At the r2SCAN meta-GGA level, a free-standing 2D crystal of C [R-3m, No. 166] (5L) shows an E_vac − E_F of 4.35 eV. Experiment gives C (monolayer graphene, P63/mmc) a work function of 4.62 eV (monolayer, photoemission low kinetic energy cutoff).
According to r2SCAN meta-GGA, the CrB-type NiB(001) surface (5.9-Å-thick slab) has an E_vac − E_F of 5.25 eV.
At the DFT (PBEsol) level, the Mn2FeNi(110) surface [P4/mmm, No. 123] (8.0-Å-thick slab) (remark: doubtful) shows an E_vac − E_F of 4.75 eV.
At the DFT (PBEsol) level, the (110) surface of tetragonal LaC2 [I4/mmm] (11.0 Å film) shows an E_vac − E_F of 2.53 eV.
According to DFT (PBE), the VWSi4(010) surface [Cmmm, No. 65] (11.7-Å-thick slab) has an E_vac − E_F of 4.39 eV.
According to DFT (PBEsol), the MnCo(11-20) surface [P-6m2, No. 187] (6.1-Å-thick slab) (remark: doubtful) has an E_vac − E_F of 4.52 eV.
At the PBE+D3(BJ) level, a sheet of WReS2Te2 [Pm] (2 layers) (remark: doubtful) shows an E_vac − E_F of 3.80 eV.
At the r2SCAN meta-GGA level, the (100) surface of IrPd2NiGe2 [P4/nmm] (7.4 Å film) shows an E_vac − E_F of 4.76 eV.
According to r2SCAN+rVV10, the FeB-type HfSi(100) surface [Pnma, No. 62] (17.2-Å-thick slab) has an E_vac − E_F of 2.81 eV.
At the r2SCAN+rVV10 level, a sheet of TiOBr [Pmmn] (1 layer) shows an E_vac − E_F of 4.83 eV.
At the DFT (PBE) level, the (11-20) surface of HfZrCN [P3m1] (4.8 Å film) shows an E_vac − E_F of 3.38 eV.
At the r2SCAN meta-GGA level, the ZrPtSi2(100) surface [Pmn21, No. 31] (4.1-Å-thick slab) shows an E_vac − E_F of 4.46 eV.
According to r2SCAN+rVV10, the TaWMo2Si8(010) surface [Cmm2, No. 35] (11.8-Å-thick slab) has an E_vac − E_F of 4.55 eV.
According to r2SCAN+rVV10, the CuAl3(111) surface [Pm-3m, No. 221] (9.0-Å-thick slab) has an E_vac − E_F of 4.05 eV.
At the DFT (PBEsol) level, the CoNi(10-10) surface [R-3m, No. 166] (4.9-Å-thick slab) shows an E_vac − E_F of 4.76 eV.
At the optB86b-vdW level, a sheet of SnMoS4 [Cm] (2 layers) shows an E_vac − E_F of 6.05 eV.
According to DFT (PBE), the Hf2ZrCN2(10-10) surface [P-3m1, No. 164] (5.6-Å-thick slab) has an E_vac − E_F of 3.78 eV.
At the DFT (PBE) level, a free-standing 2D crystal of HfPtSe2Te2 (remark: doubtful) shows an E_vac − E_F of 4.29 eV.
According to DFT (PBE), the CaLi2(100) surface [I4/mmm, No. 139] (5.7-Å-thick slab) has an E_vac − E_F of 2.90 eV.
At the DFT (PBEsol) level, the YNi2Si2(100) surface [I4/mmm, No. 139] (3.9-Å-thick slab) shows an E_vac − E_F of 4.33 eV.
According to DFT-LDA, a free-standing 2D crystal of 1T-TiTe2 (4L) has an E_vac − E_F of 5.11 eV. As measured, TiTe2 (1T-CdI2 type, P-3m1) has a work function of 5.5 eV ((001) face, very-low-energy electron diffraction).
At the rVV10+U level, a Zn-for-Sc substitution in a sheet of BiScSTe2 (25% Zn doping) (remark: doubtful) shows an E_vac − E_F of 5.82 eV.
According to DFT (PBEsol), the SrPtIn2(001) surface [Cmcm, No. 63] (12.0-Å-thick slab) has an E_vac − E_F of 3.66 eV.
According to optB88-vdW, a free-standing 2D crystal of Zn2AsBr [R3m, No. 160] (2L) has an E_vac − E_F of 4.12 eV.
At the DFT (PBE) level, the CuSi2P3(11-20) surface [P3m1, No. 156] (7.5-Å-thick slab) shows an E_vac − E_F of 4.85 eV.
At the r2SCAN meta-GGA level, the CoNi2Si6(100) surface [I4/mmm, No. 139] (5.7-Å-thick slab) shows an E_vac − E_F of 5.09 eV.
According to DFT-LDA, the hexagonal MoP(11-20) surface (8.1-Å-thick slab) has an E_vac − E_F of 4.83 eV.
At the r2SCAN meta-GGA level, the L12 Ag3In(111) surface (9.6-Å-thick slab) shows an E_vac − E_F of 4.47 eV.
At the r2SCAN meta-GGA level, the B3As2Sb(11-20) surface [P3m1, No. 156] (5.2-Å-thick slab) shows an E_vac − E_F of 5.35 eV.
At the rev-vdW-DF2 level, the B11 ZrAg(001) surface (6.5-Å-thick slab) shows an E_vac − E_F of 4.17 eV.
According to DFT (PBEsol), the Fe2Ni(0001) surface [P-3m1, No. 164] (12.1-Å-thick slab) has an E_vac − E_F of 4.09 eV.
At the optB88-vdW level, the Pt3Hg(111) surface [Pm-3m, No. 221] (9.3-Å-thick slab) shows an E_vac − E_F of 5.04 eV.